Computed values

| Crystal | Space group | System | Theory | Remark | Calculated lowest direct band-gap energy E_dir [eV] | observed |
|---|---|---|---|---|---|---|
| cesium magnesium triiodide | P6_3/mmc, #194 | - | r2SCANh | - | 4.420 | band gap = 4.8 eV (CsNiCl3 type, approximate value) |
| LuO3Sc | P3m1, #156 | ε_biax = +1.6% in the (0001) plane | hybrid DFT (HSE06) | - | 5.781 | - |
| cubic strontium titanium oxide | - | uniaxial strain ∥ [110]: +2.4% | DFT-PBEsol | - | 2.030 | unstrained SrTiO3 (cubic perovskite, Pm-3m): smallest direct gap = 3.75 eV (Γ-Γ) |
| Cd2GeO6Sn | R3, #146 | ε_biax = -1% in the (0001) plane | PBE+D3+SOC | - | 0.568 | - |
| GaIn2N4Sc | Pm, #6 | - | hybrid DFT (HSE06) | - | 2.034 | - |
| AlGaN2 | R3m, #160 | uniaxial strain ∥ [11-20]: -1.5% | rSCAN | - | 3.182 | - |
| GaInP2 | P3m1, #156 | - | DFT-PBEsol | - | 0.568 | Ga0.5In0.5P (alloy, F-43m): band gap = 1.85 eV (direct) |
| α-quartz germanium oxide | - | - | DFT-PBE | - | 3.159 | band gap = 6.6 eV (hexagonal, quartz type) |
| Ga2NP | P3m1 | - | B3LYP | doubtful: the k-mesh, or the interpolation on it, may be too coarse | 0.478 | - |
| indium(II) sulfide | P-6m2, #187 | at p = 1.5 GPa | PBE+D3(BJ) | - | 0.780 | InS (orthorhombic, Pnnm) at ambient pressure: smallest direct gap = 2.58 eV (single crystal, 10 K, optical absorption) |
| O8Si3Ti | C2/m, #12 | - | LAK | - | 2.357 | - |
| rutile stannic oxide | P4_2/mnm, #136 | - | PBEsol0 | - | 3.032 | band gap = 3.5 eV (rutile) |
| cubic LaAlO3 | Pm-3m | - | PBE0@PBE | - | 6.009 | LaAlO3 (perovskite, R-3c): band gap = 5.6 eV |
| Hf2SSe3 | - | 2D form, uniaxial strain ε_xx = +1.6%, x ∥ shortest lattice vector | PBE0@PBE | - | 2.154 | - |
| MgSeTe4Zn4 | Imm2, #44 | uniaxial strain ∥ [001]: +2.4% | HSEsol | - | 1.875 | - |
| SrSnS3 | R3m | at 4.5 GPa | HSE06@PBE | - | 1.280 | - |